Computed values

crystal; symmetry; system; measured; theory; remark; result
Y2GaAlN4; C2/m; -; -; revTPSS; doubtful: it includes the strain energy of another functional's geometry; formation energy from the elements -1.10 eV per atom
LaNiO3; Imma, #74; -; -; r²SCAN; -; formation energy from the elements -2.50 eV per atom
Li2Ge2Te3; C2/m; -; -; PET-MAD-S 1.6 (machine-learned potential); without LO-TO splitting; highest phonon wavenumber at q = 0 (without LO–TO splitting) 344 1/cm
TiGeO4; I-4m2, #119; -; -; M08-HX; -; theoretical smallest direct gap 7.900 eV
ordered Ga0.375Al0.625P0.875As0.125; R3m, #160; +1.5% biaxial strain parallel to (0001); -; GGA-PBEsol; -; "reciprocal of the direction-averaged inverse hole effective mass 0.293 m0; energy relative to the unstrained structure 5.119 meV/atom; avg. in-plane stress (+ = tension) 2.666 GPa"
C4H7I2NS2; Cc; -; -; vdW-DF3-opt2; doubtful; me* 7.43 m0
TaMnIr2; P4/mmm, #123; up-up-down spin configuration; -; LDA; -; magnetization M 0.14 μB per atom
MnFe9CoPt; I4/mmm, #139; ordering with I4/mmm symmetry, 0% of pairs unlike; -; PBEsol+DMFT; -; "largest lasting magnetic moment of any d shell in the paramagnetic regime 3.012 μ_B; maximum instantaneous local moment of a d shell 3.342 μ_B"
TlPS3; Immm, #71; -; -; GGA-PBEsol; -; formation energy from the elements -0.33 eV per atom
beta1-K2UF6; -; -; volume = 15.49 Å³/atom (diffraction); GGA-PBEsol; -; atomic volume 15.2 Å^3/atom
Ti5Ga2C3; R-3m, #166; -; -; PBEsol+DMFT; -; "largest lasting magnetic moment of any d shell in the paramagnetic regime 0.070 μ_B; maximum instantaneous local moment of a d shell 1.550 μ_B; quasiparticle mass enhancement 1.092"
Hf2Pt3S5Se5; P3m1, #156; -; -; r²SCAN+D3(BJ); -; atomic volume 21.3 Å^3/atom
BeHgZn2Se4; R3m; +1% uniaxial strain along [0001]; -; PET-OMat-S+D3(BJ) (machine-learned potential); -; "energy relative to the unstrained structure 0.730 meV/atom; σ (uniaxial, tension positive) 1.021 GPa"
Ca8Co; Fm-3m, #225; -1.5% strain applied along the [110] axis; -; r²SCAN; -; "density 1.839 g/cc; average nearest-neighbor distance ⟨dNN⟩ 2.962 angstrom; minimum distance from Ca to its nearest neighbors 2.696 angstrom; maximum distance from Ca to its first-shell neighbors 3.944 angstrom; average strain perpendicular to the loading direction 0.329 %"
β-Y2Si2O7; C2/m, #12; -; -; GGA-PBEsol; -; formation energy from the elements -3.28 eV per atom
Ag2GeSSe2; Cmc2_1, #36; -; -; r²SCAN+rVV10; doubtful: it includes the strain energy of another functional's geometry; formation energy from the elements -0.24 eV per atom
Hg3Zn2Se5; Cm; +1% uniaxial strain along [100]; -; r²SCAN; -; "a-axis lattice constant 14.16 angstrom; unit-cell parameter b 4.198 angstrom; c-axis length 10.36 angstrom; density 7.003 g/cc; average nearest-neighbor distance ⟨dNN⟩ 2.524 angstrom; minimum distance from Hg to its nearest neighbors 2.665 angstrom"
ordered Cd0.2Mg0.8S0.6Te0.4; Imm2, #44; -; -; mBEEF; -; atomic volume 27.0 Å^3/atom
Sc2HfN3; P-3m1; -; -; GGA-PBEsol; -; formation energy from the elements -2.09 eV per atom
Rb8AgAuBr6; Immm, #71; -; -; PET-OMAD-S (machine-learned potential); -; atomic volume 40.8 Å^3/atom
YCuS2; C2/m; on the lattice of YCuSe2; -; PET-OMAD-S (machine-learned potential); -; "polycrystalline shear modulus in the Voigt-Reuss-Hill approximation 30.30 GPa; VRH Young's modulus 71.06 GPa; ν (Hill average) 0.172; longitudinal wave speed cL in a polycrystal 4.353 km/s; vt (polycrystal) 2.738 km/s; θD^el 319.1 K"
ordered Cs0.75Na0.25S; Immm, #71; -; -; SevenNet-l3i5 (machine-learned potential); -; lowest zone-center optical phonon frequency (negative if imaginary) 41.48 1/cm
MgIn2SiN4; I-42m, #121; +2.4% biaxial strain parallel to (001); -; LDA; -; theoretical Eg 1.31 eV
BiSF; P3m1; -; -; r²SCAN+D3(BJ); -; formation energy from the elements -1.39 eV per atom
RbRuSe2; C2/c; at 1.5 GPa; -; HLE17; -; electronic DOS in a window of about ±0.2 eV centered on the Fermi energy 0.881 states/eV per atom
HfNi2Ru4Zn; Amm2, #38; -2.25% biaxial strain parallel to (001); -; mBEEF; -; electronic DOS in a window of about ±0.2 eV centered on the Fermi energy 0.864 states/eV per atom
ScZrP2; Imma, #74; -; -; MS-B86bl; -; electronic DOS in a window of about ±0.4 eV centered on the Fermi energy 0.334 states/eV per atom
Pb2MnWO6; C2/m, #12; 120° magnetic spiral; -; LDA+U; -; "maximum local spin moment 4.114 μ_B; energy difference ΔE with respect to the FM-initialised solution -11.87 meV per Mn atom"
C2Br3N; Cmc2_1, #36; P = 3 GPa; -; LDA; -; me* 1.20 m0
Pb2HgSn3S6; C2/m, #12; -; -; r²SCAN-L; -; "strong optical absorption onset E_onset at 10 μm⁻¹ 1.117 eV; reflectivity at 589 nm 46.79 %; n(589 nm) 4.575; extinction coefficient at 589 nm 1.821; n(193 nm) 0.978; extinction coefficient at 193 nm 1.672"
BaF2; P4/nmm, #129; -; BaF2 (Fm-3m): volume = 19.86 Å³/atom (diffraction); GGA-PBEsol; -; atomic volume 17.7 Å^3/atom
RuCo2NiAl4; P4/mmm, #123; +2.4% equibiaxial strain in (100), other strain components zero; -; HSE; -; magnetization M 0.22 μB per atom